When rock-salt ScN (+1% axial strain in the [001] direction) is calculated with WC, the volume is 11.2 Å³/atom. Experimentally, unstrained ScN (Fm-3m) has a volume of 11.39 Å³/atom (diffraction).